According to r2SCAN+rVV10, IrRuO4 (No. 109) has a DOS near E_F (about ±0.4 eV) of 0.451 states/eV per atom and a formation energy referenced to the P42/mnm phases of RuO2 and IrO2 of -12.75 meV/atom.
According to DFT-LDA, a neutral Ga vacancy (12-fold site) in Sc3IrGa5 (P31m) (27-atom cell) has a DOS near E_F (about ±0.4 eV) of 0.474 states/eV per atom.
According to DFT (PBEsol), Cd substituting for In (4-fold site) in Au2CuIn2Sn (P-4m2) (1 in 8) has an energy of substitution of 0.29 eV.
At the DFT (PBEsol) level, the Bi_Si defect in SnZn2SiN4 (No. 31) (1 in 4) shows a theoretical maximum gap around the Fermi energy of 0.385 eV and a theoretical energy of the lowest unoccupied state relative to the highest occupied state of 0.000 eV.
At the r2SCAN meta-GGA level, ZnIrCrTi(110) surface (No. 216) (10.7 Å film) (remark: doubtful) shows a surface energy of 2.37 J m-2.
At the HSE06 hybrid DFT level, Y substituting for Sr in SrTi4O8 (R-3m) (1 in 4) shows a DOS near E_F (about ±0.4 eV) of 0.220 states/eV per atom.
According to HISS, clausthalite (lead selenide) has a theoretical bandgap of 0.88 eV. Experiment gives it a band gap of 0.27 eV (powder, diffuse reflectance).
According to HSE06 hybrid DFT, the (100) surface of Sr2Pt2Pd2P3 (I-4m2) (4.2 Å film) has a theoretical bandgap of 0.00 eV.
At the OFR2 level, Pd4Pt2Cu2Fe (No. 44) shows a DOS near E_F (about ±0.4 eV) of 0.752 states/eV per atom, an electron spin polarization in an energy window around E_F of -18.01 % and a maximum spin magnetic moment on a single atom of 3.300 μB.
At the r2SCAN meta-GGA level, the Ge_Al defect (11-fold site) in ε-Al8Fe5 (1 in 16) shows a unit cell dimension a of 8.789 Å, an average distance from the dopant site to its 11 nearest neighbors of 2.650 Å and a relative change in volume per atom of 0.428 %.
According to EAM (force field), Pt2Pd7 (P-62m) has an elastic constant C44 of 23.01 GPa, a ν (Hill average) of 0.397, a polycrystalline longitudinal sound velocity of 4.016 km s⁻¹, a polycrystalline shear wave velocity of 1.663 km s⁻¹ and a Debye temperature from elastic constants of 227.3 K.
At the HSEsol level, AlHf2N MAX phase shows a DOS near E_F (about ±0.2 eV) of 0.289 states/eV per atom.
At the MACE-MPA-0 (machine-learned potential) level, PdFe3Mn2 (No. 12) shows a mean atomic volume of 12.4 Å³/atom.
According to rMS-RPBEl, the As_Si defect in Au2YSi2 (No. 139) (1 in 10) has a DOS near E_F (about ±0.4 eV) of 0.243 states/eV per atom.
According to HSE06 hybrid DFT, Cu2CeLa3O8 (No. 38) has a maximum spin magnetic moment on a single atom of 0.042 μB.
At the B3LYP level, the Ru_Os defect in OsLi4H6 (No. 167) (1 in 4) shows a theoretical maximum gap around the Fermi energy of 4.332 eV and a theoretical energy of the lowest unoccupied state relative to the highest occupied state of 4.332 eV.
According to HSE06+D3, an atomically thin sheet of magnesium iodide (No. 156) (4 layers) has a theoretical bandgap of 4.50 eV.
According to DFT (PBEsol), the Ga_Cu defect (site 1 of 2) in Cu3Ba2O4Br2 (No. 69) (1 in 9) has an energy of substitution of -2.44 eV.
According to OFR2, Zr5Hf3C2N2 (No. 5) (remark: doubtful: it includes the strain energy of another functional's geometry) has a formation energy referenced to the I-4m2 phases of Zr4CN and Hf4CN of -1.727 meV/atom.
At the r2SCAN meta-GGA level, the V_Co^{0} defect (next to 5 Co, 4 Mo and 3 W) in Co7Mo3W2Nb (No. 160) (52-atom cell, from the pure elements) shows a defect formation energy of 1.99 eV.
At the PBEsol+D3 level, Mg2Ge2PSbAs2 (No. 5) shows a conduction-band effective mass of 0.08 m₀.
At the r2SCAN meta-GGA level, the As_Se defect (next to 3 Ba, 1 Ca and 2 Sn) in SnCaBa2Se4 (No. 10) (1 in 16) shows a unit cell dimension a of 7.716 Å, a b lattice parameter of 4.474 Å, a unit-cell parameter c of 7.768 Å, an average distance from the dopant site to its 6 nearest neighbors of 3.107 Å and a relative change in volume per atom of -0.256 %.
At the r2SCAN meta-GGA level, the Re_W defect in Al5W (No. 182) (12.5% Re) shows a DOS near E_F (about ±0.4 eV) of 0.193 states/eV per atom.
According to r2SCAN meta-GGA, the Nb_Hf^{0} defect (site 1 of 2) in NbHfN2 (No. 187) (48-atom cell, from the pure elements) has a defect formation energy of 0.97 eV.
According to SevenNet-l3i5 (machine-learned potential), Ni3Co2 (No. 139) has an elastic constant C44 of 147.5 GPa, a ν (Hill average) of 0.287, a polycrystalline longitudinal sound velocity of 6.303 km s⁻¹, a polycrystalline shear wave velocity of 3.443 km s⁻¹ and a Debye temperature from elastic constants of 518.4 K.
According to HISS, TaMo (C2/m) has a theoretical bandgap of 0.00 eV.
At the HSE03 level, V2Sn3S10 (C2/m) shows a magnetization M of 0.13 μ_B/atom.
According to r2SCAN meta-GGA, the (100) surface of Na2PdH4 (I4/mmm) (13.1 Å film) has a conduction band minimum below the vacuum level of 3.36 eV.
At the DFT (PBEsol) level, HfMgSb(001) surface (No. 129) (22.0 Å film) shows a theoretical bandgap of 0.00 eV.
At the r2SCAN meta-GGA level, In4Cu4SeS7 (No. 44) shows a median energy of optical transitions of 4.496 eV and a formation energy referenced to the P-4m2 phases of CuInS2 and CuInSe2 of 3.329 meV/atom.
At the PET-OMat-S (machine-learned potential) level, Ga8Sb7P (P3m1) shows a bulk modulus B of 46 GPa.
According to HSE06 hybrid DFT, the (100) surface of Rh2O3(II)-type Fe2O3 (Pbcn) (3.4 Å film) has an E_vac − E_VBM of 5.92 eV. In experiments on Fe2O3 (hematite (alpha, corundum type), R-3c), the ionisation energy is 6.6 eV (film, photoelectron spectroscopy).